DFT (r2SCAN) gives trigonal Hg5PbS2Te4 [P3m1] an average volume per atom of 33.9 A^3/atom. Experiment gives SiO2 (P3221) a volume of 12.56 Å³/atom (diffraction). BEEF-vdW predicts that β-cristobalite silicon dioxide [I-42d] has an average volume per atom of 15.1 A^3/atom. DFT-PBEsol predicts that PtCoNi2Si8 [R-3m] (at 6 GPa) has an average volume per atom of 13.1 A^3/atom. DFT-PBEsol gives trigonal LaIn2NaP2 [P-3m1] an average volume per atom of 22.1 A^3/atom. r2SCAN+rVV10 predicts that hexagonal Pd6NbTa [P-6m2] has an average volume per atom of 15.1 A^3/atom. PET-OMat-S (machine-learned potential) predicts that RuAuP [F-43m] has an average volume per atom of 15.7 A^3/atom. HSE03 predicts that tetragonal Hf3Ge2 [P4/mbm] (at 7.5 gigapascals) has an average volume per atom of 18.0 A^3/atom. DFT (r2SCAN) gives cubic InNiLi2 [F-43m] an average volume per atom of 14.6 A^3/atom. hybrid DFT (HSE06) gives tetragonal ZrLa2O2 [I4/mmm] an average volume per atom of 26.2 A^3/atom. Measurements on Br (Cmce) at ambient pressure find a volume of 32.57 Å³/atom (123 K, diffraction). r2SCAN+D3(BJ) gives monoclinic Br (elemental bromine) [C2/m] (at 6 gigapascals) an average volume per atom of 25.6 A^3/atom. DFT (LDA) gives PtNi5Si6 [Pmm2] an average volume per atom of 11.7 A^3/atom. DFT (r2SCAN) gives tetragonal HfKCs2OF5 [I4mm] an average volume per atom of 19.8 A^3/atom.